Simulation summary

crystal  symmetry  theory  resistivity ρ at 300 K [μΩ-cm]  measured
FeNi2O4  No. 227  PBEsol  320.0  -
IrTe2  No. 164  PBEsol with spin–orbit coupling  38.0  IrTe2 (C2/m): resistivity = 120 μΩ cm (polycrystal, 300 K, PPMS resistivity)